crystal, symmetry, measured, method, cell volume per atom [Å³/atom]
ScAlO3, Cc, ScAlO3 (Pnma): volume = 9.30 Å³/atom (diffraction), MACE-MPA-0 (machine-learned potential), 15
La3YV4O16, C222, -, PBE+U, 15